Tl2Au2P2Se6 (C2/m): theory against experiment

Volume. Calculations give 28.31 Å³/atom with PBE, 26.03 Å³/atom with r2SCAN+rVV10 and 27.18 Å³/atom with r2SCAN. Experiment gives 25.81 Å³/atom (175 K, diffraction).